First-principles data

Calculations on Nb₆ON₅ (I4/mmm) with rev-vdW-DF2 (remark: doubtful: it includes the strain energy of another functional's geometry) yield an energy of mixing ΔE_mix (reference states: NbO and NbN, both in space group Pm-3m) of -56.63 meV per atom. As measured, Pb3O4 (P42/mbc) has a = 8.811, c = 6.563 Å (minium, tetragonal, 298 K, neutron powder diffraction). With HSE, we obtain for tetragonal Pb₃O₄ an a-axis lattice constant of 8.945 Å and a c of 6.609 Å. Calculations on the (001) face of Ca₃TaN₃ (Cmcm) (10.2 Å film) with HSE yield an E_vac − E_VBM of 3.36 eV. Measurements on Ga2PAs (alloy, F-43m) find a band gap of 2.0 eV (300 K). With HSE12, we obtain for Ga2PAs (P21/m) a theoretical E_gap of 1.33 eV. Calculations on a two-dimensional crystal of WMoS₃Te (Pm) (2 layers) with r2SCAN+D3(BJ) yield a cleavage energy Ecl of 0.46 J/m2. Calculations on the (11-20) face of Co₄NiCu₂ (R3m) (6.1 Å film) with WC yield a magnetic moment of 1.10 Bohr magnetons per atom. Calculations on the (100) surface of Zr2Rh2Au (P4/mbm) (3.7 Å film) with r2SCAN+SOC yield an E_vac − EF of 4.01 eV. With GGA-PBEsol, we obtain for the (010) face of La₃Co₂Ga₃ (C2/m) (4.4 Å film) a theoretical E_gap of 0.00 eV. With r²SCAN, we obtain for a (010)-oriented slab of Co₅NiGa₆ (about 12 Å thick ({110} on the underlying cubic axes), with Rh for the outermost Co) an E_vac − EF of 4.74 eV. Calculations on Zr₂Ti₂Si₃GeTe₄ (Fmm2) with HISS (remark: doubtful: it relaxed to a cell whose proportions differ from the given one's by over 8%) yield a cell volume per atom of 21.7 A^3/atom. When MgTe (P63mc) is measured, the volume is 33.00 Å³/atom (diffraction). With MACE-MPA-0 (machine-learned potential), we obtain for NiAs-type MgTe (P63/mmc) a cell volume per atom of 26.6 A^3/atom. With rVV10, we obtain for NbPo₂H (R3m) a me* of 0.45 m_0.